{"formula": "ordered Mg₀.₅Zn₀.₅O", "sg": "#227", "xc": "LDA", "remark": "doubtful: it includes the strain energy of another functional's geometry", "ΔEf [eV atom⁻¹]": -2.3}
{"formula": "IrPdNi₂Si₄", "sg": "#6", "xc": "PBE", "remark": "doubtful: it includes the strain energy of another functional's geometry", "ΔEf [eV atom⁻¹]": -0.5}
{"formula": "Sb₃Se₂", "sg": "#113", "xc": "AM05", "remark": "doubtful: it includes the strain energy of another functional's geometry", "ΔEf [eV atom⁻¹]": 0.1}
{"formula": "CrNbS₂O₁₀", "sg": "#75", "xc": "PBE", "remark": "doubtful: it includes the strain energy of another functional's geometry", "ΔEf [eV atom⁻¹]": -1.6}
{"formula": "ZrPtP₂Cl₂", "sg": "#10", "xc": "PBE", "ΔEf [eV atom⁻¹]": -0.5}
{"formula": "La₂ScHf", "sg": "#25", "xc": "LDA", "ΔEf [eV atom⁻¹]": 0.2}
{"formula": "Cd₄Hg₂S₃Se₃", "sg": "#164", "xc": "RPBE", "remark": "doubtful: it includes the strain energy of another functional's geometry", "ΔEf [eV atom⁻¹]": -0.3}
{"formula": "SrZnO₂", "sg": "#62", "xc": "PBE", "remark": "doubtful: it includes the strain energy of another functional's geometry", "ΔEf [eV atom⁻¹]": -2.1}
{"formula": "ordered Hf₀.₅Zr₀.₅Se₂", "sg": "#115", "xc": "WC", "remark": "doubtful: it includes the strain energy of another functional's geometry", "ΔEf [eV atom⁻¹]": -1.1}
{"formula": "ZrS₂", "sg": "#225", "measured": "ZrS2 (P-3m1): formation enthalpy -576.9 kJ/mol (at 298 K)", "xc": "PBEsol", "ΔEf [eV atom⁻¹]": -1.4}
{"formula": "ZnSe", "sg": "#129", "measured": "ZnSe (F-43m): formation enthalpy -163 kJ/mol (298 K)", "xc": "r2SCAN+D3(BJ)", "ΔEf [eV atom⁻¹]": -0.6}
{"formula": "InAl₂N₃", "sg": "#156", "xc": "MACE-MPA-0+D3(BJ) (machine-learned potential)", "ΔEf [eV atom⁻¹]": -1.0}
{"formula": "Au₂GeP₂", "sg": "#63", "xc": "MACE-MPA-0 (machine-learned potential)", "ΔEf [eV atom⁻¹]": 0.0}
{"formula": "ScTaPd₂Pb₂", "sg": "#160", "xc": "PBE", "ΔEf [eV atom⁻¹]": -0.3}
{"formula": "ordered PdGe₀.₂₅Si₀.₇₅", "sg": "#6", "xc": "PET-OMat-S (machine-learned potential)", "ΔEf [eV atom⁻¹]": -0.5}
{"formula": "beta-ThSi₂", "measured": "formation enthalpy -174.1 kJ/mol (hexagonal, 298 K)", "xc": "r2SCAN", "ΔEf [eV atom⁻¹]": -0.6}
{"formula": "NiAs-type NbS", "sg": "#194", "xc": "SevenNet-0 (machine-learned potential)", "ΔEf [eV atom⁻¹]": -0.9}
{"formula": "Ga₃PAs₂", "sg": "#8", "case": "Cm configuration", "xc": "PBEsol", "ΔEf [eV atom⁻¹]": -0.3}
{"formula": "Mg2Zn3O5", "sg": "R3m", "xc": "PBEsol", "ΔEf [eV atom⁻¹]": -2.0}
{"formula": "Ga₂B₄N₅As", "sg": "#8", "xc": "PET-MAD-S 1.6 (machine-learned potential)", "remark": "doubtful: it includes the strain energy of another functional's geometry", "ΔEf [eV atom⁻¹]": -0.7}
{"formula": "Zn₆S₅Se", "sg": "#156", "xc": "PBEsol", "ΔEf [eV atom⁻¹]": -0.8}
{"formula": "Li7MnAs4", "sg": "P-42m", "xc": "PBEsol", "remark": "doubtful: it includes the strain energy of another functional's geometry", "ΔEf [eV atom⁻¹]": -0.4}
{"formula": "CuTe", "sg": "#216", "measured": "CuTe (Pmmn): formation enthalpy -23.6 kJ/mol (powder, 298 K, emf)", "xc": "SevenNet-l3i5 (machine-learned potential)", "ΔEf [eV atom⁻¹]": 0.0}
{"formula": "AsSbSeTe₂", "sg": "#44", "xc": "PBEsol", "ΔEf [eV atom⁻¹]": 0.0}